Relaxed structures from a DFT study of Pb on Cu's site in Cu2O (Pn-3m)

They can include metastable forms and reference structures, such as a clean host or a free molecule. Learned potentials proposed many of the starting structures, and made any amorphous part.

A periodic cell (Cu35O18Pb, charge +1), relaxed in r2SCAN with forces of up to 0.10 eV/Å left:
54
Lattice="0 -4.2466 -8.4931 -8.4931 0 4.2466 -4.2466 8.4931 0" pbc="T T T"
O -3.192 1.115 -7.499
Cu -4.187 -2.124 -6.393
Cu -2.193 0.04 -6.399
Cu -4.22 2.116 -6.36
Cu -6.342 4.257 -6.304
O -5.246 -1.03 -5.391
O -1.201 -1.026 -5.296
O -9.541 3.245 -5.306
O -5.24 3.204 -5.295
Cu -8.489 0.03 -4.251
Cu -4.26 0.094 -4.329
Cu -10.56 2.136 -4.267
Cu -6.322 2.145 -4.261
Pb -8.445 -4.227 -4.24
Cu -2.185 -2.155 -4.238
Cu -2.124 2.122 -4.246
Cu -8.442 4.246 -4.244
Cu -4.16 4.229 -4.222
Cu -6.152 -1.911 -4.078
O -7.397 1.081 -3.228
O -3.249 1.133 -3.208
O -7.436 5.273 -3.131
O -7.113 -2.841 -2.851
Cu -2.31 -0.139 -2.297
Cu -4.372 6.186 -2.287
Cu -4.244 -2.101 -2.098
Cu -6.348 0.062 -2.114
Cu -8.454 2.095 -2.143
Cu -4.281 2.144 -2.098
Cu -6.368 4.195 -2.101
Cu -8.365 -1.911 -1.929
Cu -10.403 4.427 -1.917
O -5.583 7.155 -1.345
O -5.285 -0.989 -1.05
O -9.492 3.109 -1.039
O -5.329 3.155 -1
Cu -6.55 6.207 -0.14
Cu -8.579 0.011 -0.015
Cu -4.244 0.036 0.037
Cu -6.407 2.095 0.033
Cu -2.131 2.143 0.019
Cu -4.228 4.234 -0.017
Cu -10.552 6.417 0.021
Cu -8.472 4.152 0.073
O -7.475 1.011 1.058
O -3.126 1.039 1.084
O -11.559 5.287 1.056
O -7.488 5.288 1.126
Cu -6.348 -0.003 2.077
Cu -8.488 2.13 2.091
Cu -10.548 4.217 2.139
Cu -6.369 4.25 2.114
Cu -8.512 6.394 2.156
O -9.517 3.153 3.216

A periodic cell (Cu35O18Pb, charge -1, atomic moments summing to 1.5 μB), relaxed in r2SCAN:
54
Lattice="0 -4.2466 -8.4931 -8.4931 0 4.2466 -4.2466 8.4931 0" pbc="T T T"
O -3.094 1.084 -7.391
Cu -4.237 -2.112 -6.352
Cu -2.125 -0.067 -6.365
Cu -4.133 2.18 -6.317
Cu -6.344 4.216 -6.249
O -5.205 -0.915 -5.387
O -9.597 3.262 -5.39
O -1.166 -1.156 -5.258
O -5.206 3.198 -5.2
Cu -8.588 -0.005 -4.285
Cu -4.221 0.159 -4.284
Cu -10.611 2.147 -4.309
Cu -8.49 4.211 -4.299
Cu -2.183 -2.268 -4.219
Cu -2.124 2.131 -4.236
Cu -6.345 2.153 -4.235
Cu -4.11 4.277 -4.204
Cu -6.125 -1.881 -4.148
O -7.477 1.061 -3.298
O -3.19 1.144 -3.138
O -7.471 5.173 -3.137
O -7.061 -2.817 -2.928
Cu -2.293 -0.19 -2.283
Cu -4.293 6.198 -2.288
Cu -6.369 0.096 -2.197
Cu -8.483 2.085 -2.171
Cu -4.234 -2.126 -2.15
Cu -4.235 2.164 -2.056
Cu -6.358 4.159 -2.089
Cu -8.356 -1.981 -1.981
Cu -10.413 4.408 -2
O -5.657 6.99 -1.402
O -5.251 -0.931 -1.167
O -9.531 3.099 -1.084
O -5.248 3.221 -0.967
Cu -8.568 -0.019 -0.063
Cu -6.611 6.134 -0.136
Cu -10.511 6.503 -0.06
Cu -4.279 0.032 0.035
Cu -6.389 2.147 -0.022
Cu -8.517 4.122 0.044
Pb -4.285 8.472 0.006
Cu -2.173 2.066 0.103
Cu -4.13 4.236 0.068
O -7.522 1.099 0.947
O -11.474 5.368 1.003
O -7.56 5.24 1.132
O -3.226 0.977 1.18
Cu -6.473 0.028 2.038
Cu -8.599 2.076 2.098
Cu -10.564 4.271 2.145
Cu -6.391 4.281 2.126
Cu -8.538 6.412 2.118
O -9.643 3.121 3.218

A periodic cell (Cu35O18Pb, atomic moments summing to 0.8 μB), relaxed in r2SCAN:
54
Lattice="0 -4.2466 -8.4931 -8.4931 0 4.2466 -4.2466 8.4931 0" pbc="T T T"
O -3.164 1.115 -7.434
Cu -4.175 -2.122 -6.383
Cu -6.347 0 -6.36
Cu -2.167 0.008 -6.383
Cu -4.213 2.166 -6.326
Cu -6.344 4.245 -6.293
O -5.215 -1.02 -5.375
O -1.182 -1.069 -5.289
O -9.59 3.241 -5.337
O -5.266 3.216 -5.224
Cu -8.54 0.012 -4.277
Cu -4.245 0.111 -4.31
Cu -10.59 2.131 -4.273
Cu -8.491 4.233 -4.268
Cu -2.191 -2.185 -4.242
Cu -6.342 2.148 -4.213
Cu -4.151 4.252 -4.203
Cu -6.142 -1.921 -4.096
O -7.445 1.055 -3.247
O -3.225 1.16 -3.209
O -7.448 5.226 -3.156
O -7.109 -2.853 -2.885
Cu -2.318 -0.144 -2.314
Cu -4.372 6.194 -2.304
Cu -6.357 0.067 -2.142
Cu -8.447 2.101 -2.142
Cu -4.266 2.171 -2.113
Cu -6.362 4.178 -2.11
Cu -8.483 6.367 -2.13
Cu -8.367 -1.95 -1.957
Cu -10.407 4.42 -1.94
O -5.655 7.083 -1.391
O -5.267 -0.981 -1.101
O -9.477 3.131 -1.047
O -5.277 3.197 -0.996
Cu -6.59 6.159 -0.146
Cu -8.572 0.005 -0.04
Cu -4.239 0.026 0.016
Cu -10.599 2.141 -0.008
Cu -6.373 2.102 -0.028
Cu -2.141 2.122 0.025
Cu -4.19 4.243 0.037
Cu -10.519 6.433 -0.008
Pb -4.252 8.483 -0.01
Cu -8.466 4.158 0.084
O -7.458 1.041 0.978
O -11.536 5.329 1.043
O -3.143 1.015 1.091
O -7.488 5.271 1.164
Cu -6.391 0.002 2.043
Cu -8.515 2.084 2.08
Cu -10.546 4.256 2.139
Cu -8.547 6.375 2.156
O -9.559 3.138 3.19

A periodic cell (Cu35O18Pb, atomic moments summing to 0.8 μB), relaxed in r2SCAN with forces of up to 0.15 eV/Å left:
54
Lattice="0 -4.2466 -8.4931 -8.4931 0 4.2466 -4.2466 8.4931 0" pbc="T T T"
O -3.077 1.151 -7.521
Cu -4.178 2.22 -6.465
Cu -4.116 -2.239 -6.374
Cu -2.206 0.059 -6.357
Cu -6.288 4.267 -6.392
Cu -6.284 -0.184 -6.317
O -9.428 3.218 -5.463
O -5.215 -1.248 -5.295
O -5.261 3.194 -5.327
O -1.352 -0.976 -5.125
Cu -10.448 2.127 -4.37
Cu -4.295 0.026 -4.34
Cu -8.492 0.084 -4.332
Cu -6.331 2.141 -4.279
Cu -8.46 4.207 -4.278
Cu -2.348 -2.174 -4.153
Cu -4.267 4.277 -4.225
Cu -6.258 -1.937 -3.964
O -3.321 1.21 -3.329
O -7.406 1.079 -3.241
O -7.58 5.223 -3.057
O -7.29 -2.769 -2.721
Cu -2.464 -0.019 -2.28
Cu -4.583 6.286 -2.264
Cu -8.454 2.149 -2.191
Cu -4.284 2.225 -2.166
Cu -6.402 0.059 -2.084
Cu -6.403 4.233 -2.052
Cu -8.581 6.384 -2.027
Cu -10.535 4.469 -1.859
Cu -8.596 -1.897 -1.838
O -5.762 7.283 -1.291
O -9.497 3.171 -1.098
O -5.35 -0.971 -0.979
O -5.266 3.236 -1.004
Cu -10.604 2.152 -0.068
Cu -2.041 2.198 -0.072
Cu -6.533 6.19 -0.072
Cu -8.6 0.044 0.019
Cu -4.224 0.067 0.011
Cu -6.334 2.096 -0.046
Cu -8.411 4.115 0.037
Cu -4.148 4.281 -0.002
Cu -10.66 6.454 0.072
O -7.413 1.045 0.991
O -3.032 1.069 0.98
O -11.756 5.388 1.089
O -7.354 5.117 1.155
Cu -6.237 -0.005 1.935
Cu -8.498 2.131 2.054
Cu -10.639 4.351 2.095
Cu -8.39 6.286 2.103
O -9.537 3.282 3.08
Pb -8.302 0.022 4.114

A periodic cell (Cu35O18Pb, atomic moments summing to 0.9 μB), relaxed in r2SCAN:
54
Lattice="0 -4.2466 -8.4931 -8.4931 0 4.2466 -4.2466 8.4931 0" pbc="T T T"
O -3.282 0.904 -7.512
Cu -2.191 -0.067 -6.406
Cu -4.31 2.005 -6.41
Cu -4.289 -2.073 -6.297
Cu -6.387 4.268 -6.275
O -5.454 -1.062 -5.306
O -1.112 -1.065 -5.313
O -5.423 3.038 -5.319
O -9.627 3.161 -5.29
Cu -4.266 4.122 -4.364
Cu -8.553 0.037 -4.265
Cu -4.301 0 -4.31
Cu -2.188 -2.122 -4.25
Cu -6.488 2.035 -4.221
Cu -10.679 2.071 -4.213
Cu -8.543 4.218 -4.243
Pb -8.367 -3.885 -4.099
Cu -6.128 -1.951 -3.849
O -3.183 1.025 -3.254
O -7.522 5.326 -3.192
O -7.494 0.983 -3.098
O -6.693 -2.845 -2.373
Cu -2.153 -0.13 -2.259
Cu -4.296 6.259 -2.306
Cu -4.272 2.078 -2.217
Cu -10.97 3.694 -2.239
Cu -6.465 4.22 -2.179
Cu -4.156 -1.998 -2.054
Cu -8.519 2.12 -2.082
Cu -6.301 0.075 -2.01
Cu -8.186 -1.965 -1.808
O -5.395 3.103 -1.188
O -5.315 7.307 -1.224
O -9.529 3.222 -1.029
O -5.14 -0.892 -0.927
Cu -4.31 4.133 -0.132
Cu -6.38 6.316 -0.131
Cu -8.553 0.032 -0.002
Cu -10.599 2.12 -0.024
Cu -6.413 2.104 -0.024
Cu -2.146 2.286 0.005
Cu -8.489 4.316 -0.005
Cu -10.494 6.469 0.043
Cu -4.123 0.162 0.141
O -11.688 5.289 0.84
O -7.433 5.394 1.049
O -7.46 1.072 1.077
O -3.074 1.225 1.195
Cu -8.541 2.242 2.016
Cu -10.662 4.309 1.994
Cu -6.377 -0.009 2.093
Cu -6.461 4.268 2.114
Cu -8.537 6.406 2.116
O -9.613 3.296 3.095

A periodic cell (Cu35O18Pb, charge -1, atomic moments summing to 1.6 μB), relaxed in r2SCAN with forces of up to 0.11 eV/Å left:
54
Lattice="0 -4.2466 -8.4931 -8.4931 0 4.2466 -4.2466 8.4931 0" pbc="T T T"
O -3.057 1.032 -7.19
Cu -6.319 0.069 -6.355
Cu -4.345 -2.062 -6.256
Cu -6.502 4.304 -6.28
Cu -2.037 -0.094 -6.178
Cu -4.196 2.116 -6.219
O -9.61 3.01 -5.439
O -5.392 3.184 -5.293
O -5.368 -0.977 -5.189
O -1.015 -1.172 -5.11
Cu -8.638 4.097 -4.372
Cu -2.213 -2.291 -4.222
Cu -8.514 -0.016 -4.183
Cu -10.586 2.022 -4.195
Cu -6.399 2.117 -4.189
Cu -4.315 4.221 -4.218
Cu -6.359 -2.056 -4.087
Cu -4.326 0.124 -4.145
Cu -2.139 2.155 -4.126
O -7.663 5.137 -3.275
O -7.438 1.028 -3.121
O -3.263 1.17 -3.059
O -7.352 -3.173 -3.042
Cu -2.33 -0.267 -2.398
Cu -6.515 4.136 -2.203
Cu -8.615 6.264 -2.152
Cu -6.371 -0.028 -2.054
O -5.705 6.656 -2.079
Cu -8.409 -2.146 -1.953
Cu -8.483 2.098 -2.043
Cu -4.308 2.244 -2.013
Cu -10.557 4.252 -1.99
Cu -3.789 6.444 -1.756
O -5.291 -1.094 -1.013
O -5.294 3.402 -1.001
O -9.522 3.148 -0.949
Cu -6.474 6.125 -0.494
Pb -0.422 -0.161 -0.147
Cu -4.298 0.039 0.041
Cu -6.328 2.272 0.017
Cu -10.605 6.313 0.031
Cu -8.448 0.03 0.056
Cu -2.232 2.239 0.091
Cu -8.413 4.233 0.055
Cu -4.157 4.378 0.099
O -7.373 1.168 1.042
O -7.278 5.367 0.984
O -3.319 1.149 1.132
O -11.697 5.253 1.056
Cu -8.419 6.347 2.021
Cu -6.429 -0.061 2.08
Cu -8.511 2.134 2.146
Cu -10.633 4.247 2.152
O -9.581 3.199 3.235

A periodic cell (Cu35O18Pb, atomic moments summing to 0.8 μB), relaxed in r2SCAN with forces of up to 0.14 eV/Å left:
54
Lattice="0 -4.2466 -8.4931 -8.4931 0 4.2466 -4.2466 8.4931 0" pbc="T T T"
O -3.101 1.032 -7.23
Cu -6.329 0.059 -6.351
Cu -4.342 -2.066 -6.28
Cu -6.511 4.325 -6.282
Cu -2.073 -0.07 -6.191
Cu -4.227 2.097 -6.242
O -9.588 3.025 -5.411
O -5.387 3.201 -5.336
O -5.363 -0.991 -5.202
O -1.039 -1.149 -5.133
Cu -8.613 4.11 -4.333
Cu -2.213 -2.268 -4.223
Cu -8.492 -0.011 -4.167
Cu -4.311 0.111 -4.172
Cu -10.575 2.021 -4.191
Cu -6.414 2.133 -4.238
Cu -4.314 4.224 -4.237
Cu -6.363 -2.05 -4.089
Cu -2.139 2.163 -4.146
O -7.635 5.167 -3.246
O -7.419 1.056 -3.127
O -3.263 1.173 -3.087
O -7.366 -3.163 -3.049
Cu -2.326 -0.248 -2.411
Cu -6.513 4.133 -2.187
Cu -6.378 -0.016 -2.052
Cu -8.487 2.101 -2.051
Cu -8.612 6.294 -2.142
Cu -8.419 -2.124 -1.962
Cu -4.306 2.22 -2.014
Cu -10.557 4.271 -1.998
O -5.665 6.732 -1.993
Cu -3.755 6.402 -1.768
O -5.308 -1.083 -1.005
O -9.524 3.157 -0.964
O -5.33 3.337 -0.993
Cu -6.483 6.108 -0.478
Pb -4.64 8.323 -0.131
Cu -8.462 0.032 0.046
Cu -4.308 0.041 0.045
Cu -10.611 6.309 0.034
Cu -6.369 2.236 0.06
Cu -2.227 2.241 0.082
Cu -8.417 4.228 0.052
Cu -4.175 4.307 0.094
O -7.288 5.358 0.992
O -7.41 1.127 1.096
O -3.307 1.151 1.113
O -11.678 5.218 1.053
Cu -8.408 6.354 2.037
Cu -6.406 -0.063 2.1
Cu -10.614 4.205 2.149
Cu -8.487 2.159 2.16
O -9.551 3.186 3.253

A periodic cell (Cu35O18Pb, charge -1, atomic moments summing to 1.5 μB), relaxed in r2SCAN:
54
Lattice="0 -4.2466 -8.4931 -8.4931 0 4.2466 -4.2466 8.4931 0" pbc="T T T"
O -3.146 1.103 -7.47
Cu -4.229 -2.129 -6.366
Cu -2.179 -0.004 -6.401
Cu -4.175 2.171 -6.363
Cu -6.309 4.262 -6.298
O -5.234 -0.996 -5.361
O -9.492 3.225 -5.363
O -1.221 -1.053 -5.263
O -5.239 3.186 -5.241
Cu -8.541 0.031 -4.279
Cu -4.249 0.124 -4.301
Cu -10.57 2.15 -4.309
Cu -8.443 4.227 -4.268
Pb -8.454 -4.217 -4.229
Cu -2.204 -2.186 -4.219
Cu -6.337 2.145 -4.229
Cu -2.122 2.123 -4.244
Cu -4.163 4.251 -4.217
Cu -6.146 -1.894 -4.073
O -7.427 1.053 -3.244
O -3.233 1.151 -3.181
O -7.458 5.239 -3.121
O -7.07 -2.777 -2.8
Cu -2.312 -0.138 -2.282
Cu -4.33 6.219 -2.292
Cu -8.458 2.087 -2.152
Cu -4.242 -2.107 -2.102
Cu -6.353 0.075 -2.118
Cu -4.277 2.159 -2.085
Cu -6.362 4.179 -2.101
Cu -8.416 -1.937 -1.935
Cu -10.411 4.415 -1.931
O -5.617 7.101 -1.384
O -5.257 -0.959 -1.075
O -9.505 3.096 -1.06
O -5.303 3.182 -0.979
Cu -6.548 6.174 -0.152
Cu -8.58 -0.001 -0.022
Cu -6.395 2.085 -0.001
Cu -4.186 4.228 0.026
Cu -10.527 6.466 0.005
Cu -4.251 0.049 0.053
Cu -2.117 2.133 0.063
Cu -8.48 4.123 0.054
O -7.481 1.031 1.013
O -11.544 5.331 1.015
O -3.169 1.041 1.127
O -7.477 5.238 1.098
Cu -6.372 -0.008 2.069
Cu -8.541 2.078 2.109
Cu -6.36 4.241 2.118
Cu -10.567 4.282 2.136
Cu -8.463 6.375 2.116
O -9.574 3.177 3.185

A periodic cell (Cu79O40Pb, charge +1), relaxed in r2SCAN:
120
Lattice="4.2466 8.4931 8.4931 8.4931 -4.2466 8.4931 4.2466 8.4931 -8.4931" pbc="T T T"
Cu 6.383 6.342 -4.243
Cu 4.275 8.47 -4.223
Cu 6.423 10.661 -4.192
O 5.295 5.299 -3.202
O 5.357 9.536 -3.192
Cu 6.341 4.227 -2.139
Cu 4.244 6.36 -2.137
Cu 8.452 6.369 -2.134
Cu 6.389 8.476 -2.106
Cu 8.5 10.593 -2.13
O 3.225 3.249 -1.15
O 7.428 11.656 -1.087
O 7.417 7.397 -1.032
Cu 6.355 2.124 -0.007
Cu 8.437 4.225 -0.004
Cu 4.251 4.3 -0.045
Cu 6.338 6.356 0.022
Cu 10.574 6.371 0.005
Cu 8.473 8.489 -0.01
Cu 6.38 10.597 -0.016
Cu 8.497 12.707 -0.029
Cu 2.327 2.343 0.159
O 9.537 5.267 1.043
O 5.286 9.563 1.036
O 9.514 9.588 1.018
O 9.528 13.834 0.997
O 5.305 1.093 1.083
O 5.262 5.327 1.088
O 1.373 1.386 1.376
Cu 8.439 2.1 2.137
Cu 10.588 4.235 2.14
Cu 6.334 4.258 2.125
Cu 4.184 6.391 2.123
Cu 8.485 6.363 2.086
Cu 6.346 8.507 2.093
Cu 10.539 8.521 2.095
Cu 8.46 10.627 2.103
Cu 10.574 12.765 2.068
Cu 8.489 14.838 2.131
Cu 4.292 2.187 2.169
Cu 2.337 0.175 2.328
Cu 12.874 6.576 2.315
O 7.431 7.451 3.128
O 11.609 11.68 3.127
O 3.255 -1.115 3.237
O 3.21 3.249 3.221
O 7.406 3.199 3.174
O 11.7 3.201 3.172
O 11.542 7.459 3.195
O 7.418 11.657 3.206
Cu 8.472 -0.019 4.226
Cu 6.37 2.117 4.242
Cu 10.616 2.129 4.206
Cu 8.487 4.231 4.231
Cu 6.419 6.381 4.216
Cu 8.465 8.496 4.222
Cu 6.335 10.594 4.245
Cu 10.584 10.601 4.205
Cu 8.481 12.736 4.236
Cu 12.667 12.75 4.18
Cu 4.308 -0.028 4.282
Cu 4.317 4.27 4.254
Cu 10.552 6.356 4.266
Cu 12.635 8.486 4.25
O 9.538 1.066 5.248
O 13.711 13.836 5.233
O 5.356 1.048 5.337
O 5.405 5.314 5.303
O 9.525 5.274 5.323
O 5.266 9.522 5.294
O 9.536 9.538 5.278
O 13.756 9.5 5.276
Cu 4.085 6.203 6.204
Cu 14.633 12.571 6.173
Cu 8.483 -2.111 6.334
Cu 10.611 0.025 6.306
Cu 12.759 6.341 6.337
Cu 14.82 8.425 6.331
Cu 6.39 8.493 6.321
Cu 10.598 8.484 6.34
Cu 8.504 10.626 6.324
Cu 12.668 10.553 6.328
Cu 6.395 -0.039 6.394
Cu 8.504 2.101 6.352
Cu 6.425 4.229 6.365
Cu 10.63 4.237 6.356
Cu 8.476 6.374 6.362
O 15.599 11.391 7.159
O 7.46 3.155 7.427
O 11.683 3.174 7.415
O 11.677 7.414 7.364
O 7.446 7.473 7.426
O 11.654 11.656 7.4
O 7.453 -1.098 7.467
Cu 14.642 10.406 8.344
Cu 10.617 6.376 8.437
Cu 8.487 0.031 8.49
Cu 6.361 2.121 8.463
Cu 10.603 2.137 8.48
Cu 12.733 4.246 8.469
Cu 8.502 4.251 8.459
Cu 6.414 6.363 8.465
Cu 12.69 8.442 8.495
Pb 4.266 8.502 8.486
Cu 8.534 8.518 8.483
O 9.556 5.329 9.498
O 9.55 1.084 9.552
O 13.719 9.472 9.616
Cu 8.467 2.149 10.584
Cu 10.576 4.258 10.583
Cu 8.517 6.364 10.593
Cu 12.718 6.363 10.597
Cu 14.83 8.445 10.643
Cu 10.611 8.505 10.614
Cu 10.639 0.078 10.652
O 11.601 3.194 11.67
O 11.66 7.417 11.661
Cu 10.535 2.088 12.686
Cu 12.683 4.258 12.696
Cu 10.577 6.379 12.709

A periodic cell (Cu79O40Pb, charge -1, atomic moments summing to 1.6 μB), relaxed in r2SCAN:
120
Lattice="4.2466 8.4931 8.4931 8.4931 -4.2466 8.4931 4.2466 8.4931 -8.4931" pbc="T T T"
Cu 6.344 10.59 -4.261
Cu 6.411 6.357 -4.196
O 5.281 9.523 -3.197
O 5.31 5.347 -3.122
Cu 6.389 4.254 -2.113
Cu 4.255 6.409 -2.055
Cu 6.338 8.524 -2.079
Cu 8.474 10.72 -2.125
Cu 8.452 6.454 -2.019
O 3.218 3.222 -1.121
O 7.466 11.856 -1.093
O 7.388 7.514 -0.962
Cu 2.263 2.17 0.039
Cu 4.245 4.273 -0.018
Cu 8.444 4.273 -0.022
Cu 10.489 6.446 -0.009
Cu 4.294 8.559 0.019
Cu 8.481 8.6 0.039
Cu 6.45 10.747 -0.032
Cu 8.581 12.874 -0.016
Cu 6.338 6.413 0.07
O 5.401 9.647 1.007
O 1.276 1.099 1.131
O 5.428 1.123 1.123
O 5.273 5.316 1.089
O 9.439 5.36 1.081
O 9.547 9.697 1.06
O 9.673 13.832 1.143
Cu 8.552 2.19 2.05
Cu 10.533 8.486 2.017
Cu 4.275 2.141 2.135
Cu 6.361 4.239 2.112
Cu 12.835 6.35 2.099
Cu 6.37 8.576 2.146
Cu 8.504 10.754 2.14
Cu 2.288 0.033 2.198
Cu 10.507 4.274 2.162
Cu 4.207 6.345 2.18
Cu 8.39 6.414 2.151
Cu 10.691 12.735 2.19
Cu 8.538 14.878 2.169
O 11.5 7.257 2.977
O 7.436 3.159 3.145
O 3.265 -1.107 3.247
O 3.134 3.167 3.151
O 11.633 3.188 3.176
O 7.363 7.481 3.237
O 11.737 11.664 3.248
O 7.419 11.805 3.184
Cu 12.522 8.311 4.071
Cu 6.363 2.132 4.228
Cu 4.19 4.229 4.213
Cu 8.483 4.203 4.24
Cu 10.528 6.253 4.167
Cu 4.291 8.51 4.244
Cu 6.394 10.673 4.212
Cu 4.267 0.027 4.286
Cu 8.489 -0.02 4.259
Cu 10.592 2.134 4.256
Cu 12.696 4.215 4.261
Cu 6.321 6.37 4.264
Cu 8.465 8.502 4.283
Cu 10.636 10.599 4.265
Cu 8.508 12.821 4.259
Cu 12.717 12.827 4.293
O 13.59 9.339 5.112
O 5.285 1.135 5.336
O 9.52 1.074 5.308
O 5.288 5.241 5.256
O 9.537 5.242 5.337
O 9.575 9.526 5.319
O 5.385 9.578 5.279
O 13.747 13.91 5.389
Cu 14.692 12.468 6.041
Cu 14.736 8.389 6.23
Cu 12.657 10.493 6.237
Cu 8.502 -2.13 6.339
Cu 10.59 0.009 6.351
Cu 6.348 0.055 6.377
Cu 8.489 2.146 6.386
Cu 10.63 4.227 6.41
Cu 6.389 4.272 6.351
Cu 8.577 6.377 6.414
Cu 12.757 6.373 6.371
Cu 6.402 8.454 6.385
Cu 10.635 8.469 6.397
Cu 8.514 10.608 6.354
O 15.558 10.904 6.402
Cu 4.754 6.464 6.681
O 7.385 -1.068 7.388
O 7.482 3.266 7.439
O 11.735 11.651 7.357
O 11.697 3.218 7.516
O 11.728 7.439 7.465
O 7.591 7.495 7.475
Cu 14.744 10.396 7.973
Pb 16.622 12.609 8.313
Cu 8.439 0.021 8.424
Cu 10.608 2.134 8.523
Cu 6.409 2.211 8.491
Cu 8.554 4.282 8.53
Cu 6.457 6.406 8.492
Cu 10.695 6.369 8.547
Cu 8.648 8.55 8.527
Cu 12.805 8.54 8.486
Cu 10.701 10.636 8.486
O 9.508 1.047 9.509
O 13.891 9.683 9.459
O 9.648 5.291 9.609
Cu 10.575 0.002 10.59
Cu 8.528 2.12 10.641
Cu 12.799 6.385 10.6
Cu 10.702 8.497 10.647
Cu 14.919 8.622 10.552
Cu 10.661 4.197 10.687
Cu 8.58 6.34 10.673
O 11.711 7.377 11.698
O 11.675 3.135 11.785
Cu 10.523 1.975 12.69
Cu 10.617 6.389 12.793

A periodic cell (Cu79O40Pb, atomic moments summing to 0.7 μB), relaxed in r2SCAN:
120
Lattice="4.2466 8.4931 8.4931 8.4931 -4.2466 8.4931 4.2466 8.4931 -8.4931" pbc="T T T"
Cu 6.402 6.366 -4.222
Cu 4.269 8.481 -4.191
Cu 6.427 10.679 -4.206
O 5.33 5.336 -3.152
O 5.365 9.563 -3.195
Cu 6.342 12.676 -2.15
Cu 6.372 4.242 -2.107
Cu 4.246 6.375 -2.099
Cu 8.455 6.388 -2.115
Cu 6.388 8.499 -2.109
Cu 8.516 10.622 -2.097
O 3.252 3.255 -1.155
O 7.455 11.694 -1.051
O 7.408 7.423 -1.028
Cu 6.37 2.133 0.008
Cu 8.438 4.224 0.024
Cu 4.261 4.303 -0.031
Cu 10.569 6.344 0.013
Cu 6.345 6.38 0.04
Cu 8.478 8.49 0.005
Cu 6.394 10.621 -0.01
Cu 8.509 12.752 0.016
Cu 2.342 2.326 0.131
O 5.309 9.574 1.034
O 9.539 9.571 1.035
O 9.551 13.868 1.044
O 5.317 1.099 1.086
O 5.275 5.333 1.098
O 9.512 5.272 1.082
O 1.406 1.385 1.366
Cu 6.357 4.273 2.135
Cu 4.195 6.386 2.14
Cu 8.465 6.372 2.109
Cu 6.364 8.523 2.1
Cu 10.557 8.496 2.107
Cu 8.518 10.645 2.113
Cu 10.6 12.787 2.101
Cu 8.459 2.118 2.173
Cu 4.305 2.204 2.163
Cu 10.611 4.229 2.166
Cu 6.388 12.719 2.188
Cu 8.509 14.87 2.182
Cu 2.354 0.167 2.315
Cu 12.867 6.526 2.295
O 11.637 11.688 3.149
O 7.419 3.218 3.199
O 3.227 3.263 3.219
O 11.556 7.423 3.194
O 7.445 7.487 3.152
O 7.497 11.69 3.217
O 3.276 -1.101 3.252
O 11.689 3.175 3.258
Cu 8.463 -0.019 4.246
Cu 6.436 6.418 4.238
Cu 12.652 8.462 4.238
Cu 6.382 10.619 4.209
Cu 10.623 10.615 4.242
Cu 12.681 12.761 4.21
Cu 4.312 -0.001 4.298
Cu 10.616 2.119 4.301
Cu 6.379 2.152 4.276
Cu 8.515 4.237 4.254
Cu 4.333 4.28 4.254
Cu 10.555 6.333 4.263
Cu 8.484 8.515 4.253
Cu 8.54 12.769 4.267
O 5.293 9.565 5.239
O 9.504 1.055 5.303
O 5.43 5.32 5.295
O 9.581 9.536 5.304
O 13.754 9.48 5.276
O 13.722 13.86 5.253
O 5.358 1.074 5.359
O 9.549 5.268 5.356
Cu 4.114 6.212 6.193
Cu 14.63 12.574 6.178
Cu 8.475 -2.129 6.318
Cu 10.617 0.022 6.323
Cu 6.375 8.515 6.332
Cu 12.681 10.544 6.335
Cu 8.536 10.628 6.334
Cu 6.388 -0.04 6.4
Cu 8.483 2.116 6.394
Cu 10.623 4.22 6.404
Cu 6.428 4.258 6.394
Cu 8.522 6.377 6.398
Cu 12.788 6.364 6.356
Cu 10.644 8.481 6.365
O 15.564 11.34 7.117
O 11.722 7.423 7.406
O 7.473 7.477 7.422
O 11.676 11.649 7.416
O 7.435 -1.125 7.455
O 7.452 3.186 7.466
O 11.675 3.166 7.469
Cu 14.644 10.403 8.369
Cu 8.475 -0.006 8.483
Cu 6.374 2.137 8.504
Cu 10.59 2.122 8.514
Cu 8.511 4.262 8.5
Cu 12.738 4.25 8.496
Cu 6.413 6.406 8.489
Cu 10.649 6.382 8.467
Cu 8.55 8.525 8.477
Cu 12.729 8.45 8.543
Pb 16.977 12.736 8.489
O 9.579 5.336 9.526
O 9.523 1.054 9.555
O 13.746 9.485 9.67
Cu 10.638 0.067 10.646
Cu 8.479 2.137 10.607
Cu 10.594 4.251 10.602
Cu 8.534 6.366 10.619
Cu 12.745 6.375 10.599
Cu 10.629 8.514 10.611
O 11.612 3.183 11.689
O 11.671 7.422 11.657
Cu 10.554 2.063 12.701
Cu 12.713 4.263 12.685
Cu 10.597 6.39 12.722
